{"formula": "WAlO4 (tungsten aluminum oxide)", "sg": "Cmmm", "case": "biaxial ε_∥ = -0.75%, (001) plane", "xc": "r2SCAN meta-GGA", "electronic density of states near the Fermi level (within about 0.2 eV) [states/eV per atom]": 0.155, "E_strain [meV per atom]": 1.859, "average in-plane normal stress (+ tensile, − compressive) [GPa]": -4.089}
{"formula": "Sr-Pd-Cu-Bi compound Sr2Pd3CuBi4", "sg": "P-4m2", "xc": "MS-B86bl", "electronic density of states near the Fermi level (within about 0.2 eV) [states/eV per atom]": 0.432}
{"formula": "PbGe3C2", "sg": "P3m1", "xc": "LDA (VWN)", "electronic density of states near the Fermi level (within about 0.2 eV) [states/eV per atom]": 0.147}
{"formula": "La2Ni4CuSi3 (lanthanum nickel copper silicide)", "sg": "P-4m2", "case": "biaxial ε_∥ = -1.5%, (110) plane", "xc": "LDA+SOC", "electronic density of states near the Fermi level (within about 0.2 eV) [states/eV per atom]": 0.689}
{"formula": "MoNb2S2Se4", "sg": "P3m1", "case": "uniaxial [11-20] strain of +2.4%, laterally clamped", "xc": "rev-vdW-DF2", "electronic density of states near the Fermi level (within about 0.2 eV) [states/eV per atom]": 0.621, "E_strain [meV per atom]": 5.291, "uniaxial stress (tension positive) [GPa]": 3.488}
{"formula": "Al2Ga2NSb3", "sg": "Cm", "xc": "DFT (PBEsol)", "electronic density of states near the Fermi level (within about 0.2 eV) [states/eV per atom]": 0.175}
{"formula": "Cu-Rh-Al compound Cu2RhAl3", "sg": "P4/mmm", "xc": "DFT (PBEsol)", "electronic density of states near the Fermi level (within about 0.2 eV) [states/eV per atom]": 0.351, "elastic constant C11 [GPa]": 155.6, "elastic constant C12 [GPa]": 159.3, "elastic constant C13 [GPa]": 131.5, "elastic constant C33 [GPa]": 207.1, "elastic constant C44 [GPa]": 100.6}
{"formula": "Ag7Ge", "sg": "Fm-3m", "xc": "SOGGA", "electronic density of states near the Fermi level (within about 0.2 eV) [states/eV per atom]": 0.267}
{"formula": "Sr3Ga2As4 (strontium gallium arsenide)", "sg": "C2/m", "case": "under uniaxial strain of +0.5% in the [010] direction", "xc": "DFT (PBEsol)", "electronic density of states near the Fermi level (within about 0.2 eV) [states/eV per atom]": 0.107, "E_strain [meV per atom]": 0.109, "uniaxial stress (tension positive) [GPa]": 0.353}
{"formula": "V3GeN", "sg": "Cmcm", "case": "biaxial ε_∥ = +1.2%, (001) plane", "xc": "DFT (PBEsol)", "electronic density of states near the Fermi level (within about 0.2 eV) [states/eV per atom]": 0.776, "E_strain [meV per atom]": 2.938, "average in-plane normal stress (+ tensile, − compressive) [GPa]": 3.254}
{"formula": "La-Pt-Pd compound La2PtPd", "sg": "Pmc2_1", "xc": "HSE06 hybrid DFT", "electronic density of states near the Fermi level (within about 0.2 eV) [states/eV per atom]": 0.487}
{"formula": "KCd2Hg2As3", "sg": "R-3m", "xc": "rSCAN", "electronic density of states near the Fermi level (within about 0.2 eV) [states/eV per atom]": 0.041}
{"formula": "Ta-Hf-W compound TaHfW2", "sg": "Fm-3m", "xc": "vdW-DF2", "electronic density of states near the Fermi level (within about 0.2 eV) [states/eV per atom]": 1.241, "mean carrier speed at the Fermi energy [10⁵ m/s]": 5.284, "G_VRH [GPa]": 59.60, "Young's modulus E in the Hill approximation [GPa]": 161.9, "elastic constant C11 [GPa]": 263.2, "elastic constant C12 [GPa]": 154.6}
{"formula": "Ti5Pb4", "sg": "I4/mmm", "xc": "r2SCAN meta-GGA", "electronic density of states near the Fermi level (within about 0.2 eV) [states/eV per atom]": 0.764, "spin polarization around the Fermi energy [%]": -6.57, "maximum local spin moment [μB]": 0.827}
{"formula": "Y-Au-Zn-Al compound Y3AuZn2Al3", "sg": "P-62m", "xc": "WC", "electronic density of states near the Fermi level (within about 0.2 eV) [states/eV per atom]": 0.490}
{"formula": "PbSiAs2", "sg": "I-42d", "xc": "DFT-LDA", "electronic density of states near the Fermi level (within about 0.2 eV) [states/eV per atom]": 0.036}
{"formula": "ordered Hf3Ge0.5Si0.5", "sg": "Pm-3", "xc": "MS-PBEl", "electronic density of states near the Fermi level (within about 0.2 eV) [states/eV per atom]": 1.116}
{"formula": "Li2RhO3", "sg": "Immm", "case": "on the lattice of Li2TaO3", "xc": "r2SCAN meta-GGA", "electronic density of states near the Fermi level (within about 0.2 eV) [states/eV per atom]": 0.621}
{"formula": "BaSrCaRuO6", "sg": "F-43m", "xc": "OFR2", "remark": "not the ground state", "electronic density of states near the Fermi level (within about 0.2 eV) [states/eV per atom]": 0.441, "spin polarization around the Fermi energy [%]": 94.27, "maximum local spin moment [μB]": 1.273}
{"formula": "Ti2V2C3 (titanium vanadium carbide)", "sg": "R3m", "case": "biaxial ε_∥ = +1%, (0001) plane", "xc": "MN15-L", "electronic density of states near the Fermi level (within about 0.2 eV) [states/eV per atom]": 0.398}
{"formula": "Ti3Se4 (titanium selenide)", "sg": "C2/m", "case": "at 2 GPa", "xc": "DFT (PBEsol)", "electronic density of states near the Fermi level (within about 0.2 eV) [states/eV per atom]": 0.796}
{"formula": "Pt-In compound Pt4In", "sg": "Imma", "xc": "HSE06 hybrid DFT", "remark": "doubtful", "electronic density of states near the Fermi level (within about 0.2 eV) [states/eV per atom]": 0.437}
{"formula": "Ba-Ni-Ga compound BaNi2Ga", "sg": "P6_3/mmc", "xc": "HSE06 hybrid DFT", "electronic density of states near the Fermi level (within about 0.2 eV) [states/eV per atom]": 0.399}
{"formula": "L10 CoPt", "sg": "P4/mmm", "case": "-0.75% biaxial strain in the (001) plane", "xc": "PBEsol+SOC", "electronic density of states near the Fermi level (within about 0.2 eV) [states/eV per atom]": 1.096, "maximum local spin moment [μB]": 1.759, "largest absolute orbital contribution to an atom's magnetic moment [μB]": 0.089, "experimental value": "CoPt (P4/mmm): ordered moment 1.7 μB (for Co, on a powder)"}
{"formula": "Fe6In2N", "sg": "P4/mmm", "xc": "DFT-LDA", "electronic density of states near the Fermi level (within about 0.2 eV) [states/eV per atom]": 0.856, "spin polarization around the Fermi energy [%]": -49.37, "maximum local spin moment [μB]": 2.165}
{"formula": "Ti4SiC2N3", "sg": "R3m", "xc": "DFT (PBEsol)", "electronic density of states near the Fermi level (within about 0.2 eV) [states/eV per atom]": 0.361}
{"formula": "Mo-Ni compound MoNi7", "sg": "P-6m2", "xc": "HISS", "electronic density of states near the Fermi level (within about 0.2 eV) [states/eV per atom]": 0.511, "G_VRH [GPa]": 81.82, "Young's modulus E in the Hill approximation [GPa]": 220.7, "elastic constant C11 [GPa]": 377.7, "elastic constant C12 [GPa]": 196.4, "elastic constant C13 [GPa]": 156.6}
{"formula": "Eu-Au compound EuAu", "sg": "Cmcm", "case": "biaxial ε_∥ = -1.6%, (001) plane", "xc": "DFT (PBEsol)", "electronic density of states near the Fermi level (within about 0.2 eV) [states/eV per atom]": 2.446, "mean carrier speed at the Fermi energy [10⁵ m/s]": 1.371, "spin polarization around the Fermi energy [%]": 75.91, "maximum local spin moment [μB]": 6.574, "E_strain [meV per atom]": 3.377, "average in-plane normal stress (+ tensile, − compressive) [GPa]": -1.062}
{"formula": "Y2CoNi4Si3", "sg": "P-4m2", "case": "on the lattice of Y2CoNi4Ge3", "xc": "DFT (PBEsol)", "electronic density of states near the Fermi level (within about 0.2 eV) [states/eV per atom]": 0.836, "spin polarization around the Fermi energy [%]": -22.73, "maximum local spin moment [μB]": 1.584}
{"formula": "Ag2CaSnO4 (silver calcium tin oxide)", "sg": "P2/m", "case": "constrained to the K2CaSnO4 lattice", "xc": "DFT (PBEsol)", "electronic density of states near the Fermi level (within about 0.2 eV) [states/eV per atom]": 0.320}
{"formula": "Mg2Sc6N (magnesium scandium nitride)", "sg": "Fm-3m", "xc": "DFT (PBEsol)", "electronic density of states near the Fermi level (within about 0.2 eV) [states/eV per atom]": 1.130, "G_VRH [GPa]": 41.74, "Young's modulus E in the Hill approximation [GPa]": 103.2, "elastic constant C11 [GPa]": 96.71, "elastic constant C12 [GPa]": 49.41, "elastic constant C44 [GPa]": 61.05}
{"formula": "In5NAs4", "sg": "I4/mmm", "xc": "LAK", "electronic density of states near the Fermi level (within about 0.2 eV) [states/eV per atom]": 0.400}